Calculated properties

demicheleite-(Br) (BiSBr) / PBE0@PBE / calculated VBM–CBM gap 3.32 eV; vs measured: optical gap = 1.96 eV (optical absorption)
Ag4In2SnSb [#6] / PBEsol / calculated VBM–CBM gap 0.00 eV
NiTe2 [R-3m] / HSE12s / calculated VBM–CBM gap 0.00 eV; vs measured: NiTe2 (P-3m1): band gap = 0 eV (a metal, no gap)
Hf2GeSi2 [#127] / PBEsol+SOC / calculated VBM–CBM gap 0.00 eV
Cu2HgAl2S5 [#8] / r2SCAN / calculated VBM–CBM gap 0.83 eV
Ru2FeAl [#225], +1.6% biaxial strain in (110), no Poisson relaxation / LDA (remark: not the ground state) / calculated VBM–CBM gap 0.00 eV
InN [#136], biaxially strained by -0.5% in the (001) plane / AM05 / calculated VBM–CBM gap 0.00 eV; vs measured: unstrained InN (phase not stated): band gap = 0.7 eV (approximate, revised value)
OsS2Br12 [C2/m] / r2SCAN+rVV10 / calculated VBM–CBM gap 0.49 eV
C2H8FN4O4P [#9] / DSH / calculated VBM–CBM gap 9.43 eV
PdIr3Ge2 [#187] / r2SCAN+rVV10 / calculated VBM–CBM gap 0.00 eV
MgSc2Ir [P4/mmm] / HSE06 / calculated VBM–CBM gap 0.00 eV
WSSe [#160] / LDA / calculated VBM–CBM gap 0.96 eV; vs measured: WSSe (R3m): optical gap = 1.77 eV (film, 1 layer, 295 K, micro-photoluminescence peak)
CaSnCl4 [#12] / RS-DDH / calculated VBM–CBM gap 4.68 eV
PdAuAg2Bi6 [#3] / optB86b-vdW / calculated VBM–CBM gap 0.00 eV
Sr3As2 [P-3m1] / optB86b-vdW / calculated VBM–CBM gap 0.57 eV
GaBr2I [C2/m] / DD-PBE0 / calculated VBM–CBM gap 4.66 eV